Calculated properties

rhombohedral Zn₇S₄Se₃ [R3m], R3m order with 29% unlike pairs; DFT (PBEsol); V/N: 21 Å³ per atom
tetragonal CrReO₆ [P4/mmm]; PET-MAD-S 1.6 (machine-learned potential); V/N: 12 Å³ per atom
tetragonal Zr₂CN [P4/mmm], +2.4% biaxial strain in the (001) plane, other dimensions held; r2SCAN meta-GGA; D(E) averaged from about 0.2 eV below to about 0.2 eV above E_F: 0.248 states/eV per atom; average electron speed at the Fermi level: 8.246 10⁵ m/s
tetragonal ScGaN₂ [P4̄m2], +4.5% uniaxial strain along [100]; HSEsol; calculated direct band gap: 3.759 eV
monoclinic W₂SeTe₃ [P2₁/m]; rev-vdW-DF2; V/N: 25 Å³ per atom
t-HfO₂; DFT (PBEsol) (remark: doubtful: it includes the strain energy of another functional's geometry); formation energy per atom: -3.5 eV atom⁻¹; vs experiment: HfO2 (phase not stated): formation enthalpy = -1118 kJ/mol (298 K)
tetragonal LiSrGaP₂ [I4̄m2], +2% uniaxial strain along [110]; SevenNet-l3i5 (machine-learned potential) (remark: without LO-TO splitting); ω_max(Γ): 421 cm^-1
cubic GeSnO₃ [Pm3̄m]; PET-OMAD-S (machine-learned potential); G_Hill: 68.65 GPa; modulus of elasticity (Hill average): 181.2 GPa; elastic stiffness constant C11: 306.7 GPa; elastic stiffness constant C12: 97.92 GPa; elastic stiffness constant C44: 51.54 GPa; Poisson's ratio (Hill): 0.320
DyV4Al8 [I4/mmm]; DFT (PBE); V/N: 17 Å³ per atom
tetragonal KMoO₄ [I4₁/a]; AM05; V/N: 17 Å³ per atom
monoclinic BaSr₃Si₄N₈ [Cm]; DFT (PBEsol); V/N: 14 Å³ per atom
monoclinic Hf₂TiMoSi₄ [Pm], -1% biaxial strain in the (001) plane; r2SCAN meta-GGA; a-axis lattice constant: 5.024 angstrom; lattice constant b: 3.678 angstrom; c-axis length: 6.709 angstrom; mass per unit volume: 8.213 g/cm3; mean distance to the closest neighbouring atom: 2.491 angstrom; shortest center-to-vertex distance in the Mo coordination polyhedron: 2.600 angstrom
tetragonal Co₂ZrTi₂ [I4/mmm]; MACE-MPA-0 (machine-learned potential) (remark: doubtful: it relaxed to a cell whose proportions differ from the given one's by over 8%); formation energy per atom: -0.1 eV atom⁻¹
rhombohedral Li₁₆TaNbP₈O [R3], +0.5% biaxial strain in the (0001) plane; DFT (PBEsol); a-axis lattice constant: 7.047 angstrom; c-axis length: 29.75 angstrom; mass per unit volume: 2.526 g/cm3; mean distance to the closest neighbouring atom: 2.339 angstrom; shortest center-to-vertex distance in the Nb coordination polyhedron: 2.355 angstrom; largest Nb–ligand distance in the first coordination shell: 2.367 angstrom
ScBiSe₂Te, 2D slab; HSE06 hybrid DFT (remark: doubtful); ionization potential (IP): 5.3 eV
rock-salt GaN; GFN1-xTB (tight binding); V/N: 11 Å³ per atom; vs experiment: GaN (P63mc): volume = 11.52 Å³/atom (diffraction)
monoclinic Ru₂CoNiSi₈ [C2/m], +2% biaxial strain in the (001) plane; r2SCAN meta-GGA; V/N: 14 Å³ per atom
NbCoSn half-Heusler, -1.5% biaxial strain in the (001) plane; DFT (PBEsol); mass per unit volume: 8.970 g/cm3; mean distance to the closest neighbouring atom: 2.534 angstrom; shortest center-to-vertex distance in the Co coordination polyhedron: 2.534 angstrom; largest Co–ligand distance in the first coordination shell: 2.534 angstrom; strain component in the direction normal to (001): 0.996 %; vs experiment: unstrained NbCoSn (MgAgAs type, F-43m): density = 8.54 g/cm³ (X-ray density)
rhombohedral WO₂ [R3m]; DFT-LDA; calculated direct band gap: 1.376 eV
GeS, 2D slab, +1.2% biaxial strain in its plane; HSE06@PBE; electron affinity χ: 2.9 eV
rhombohedral MgCdSe₂ [R3̄m], on the lattice of MgZnSe2; LDA (VWN); calculated direct band gap: 0.762 eV
rhombohedral ScIn₂AlO₆ [R3], +2% uniaxial strain along [0001]; DFT (PBEsol); a-axis lattice constant: 5.241 angstrom; c-axis length: 14.24 angstrom; mass per unit volume: 5.846 g/cm3; mean distance to the closest neighbouring atom: 1.989 angstrom; shortest center-to-vertex distance in the Sc coordination polyhedron: 2.040 angstrom; largest Sc–ligand distance in the first coordination shell: 2.207 angstrom
monoclinic HfGeSi₄O₁₂ [C2]; MACE-MPA-0+D3(BJ) (machine-learned potential); min. optical phonon freq. at Γ (imag. as negative): 46.95 cm^-1
4H-SiC; TPSS; calculated bandgap: 2.2 eV; vs experiment: band gap = 3.26 eV (4H, below 5 K)